Computed values

* TiCdO3 in R3c, no. 161: SevenNet-l3i5 (machine-learned potential) volume per atom 11.8 Å³/atom; vs experiment: TiCdO3 (Pna21): volume 11.03 Å³/atom (diffraction)